Calculated properties

Experimentally, C (Fmmm) has a volume of 8.74 Å³/atom (diffraction).
Task: estimate the vdW-DF2 result for carbon [Fmmm, #69].
Answer: mean atomic volume 9.2 Å³/atom